When Hf2NiSn3 in R-3m is calculated with LAK, the cell volume per atom is 20.5 Å3/atom.

We ran PBEsol on OsNi5 in Cmmm and found that its cell volume per atom is 11.0 Å3/atom.

When MgScS2 in R-3m is calculated with HSE06, the cell volume per atom is 17.5 Å3/atom.

Measurements on ZnAg (Pm-3m) find a volume of 15.72 Å³/atom (diffraction). When ZnAg in P-3m1 is calculated with PET-OMat-S (machine-learned potential), the cell volume per atom is 16.5 Å3/atom.

We ran MACE-MPA-0 (machine-learned potential) on TiNb2Mo3 in Cmm2 (+3.6% (100) biaxial strain) and found that its cell volume per atom is 17.5 Å3/atom.

When Hf2Ir in P4/mmm is calculated with MACE-MPA-0 (machine-learned potential), the cell volume per atom is 19.0 Å3/atom.

When Mo3Cr5 in P4/mmm is calculated with HSE06, the cell volume per atom is 12.8 Å3/atom.

When AlGaO2 in Imm2 is calculated with r2SCAN+D3(BJ)-ATM, the cell volume per atom is 12.9 Å3/atom.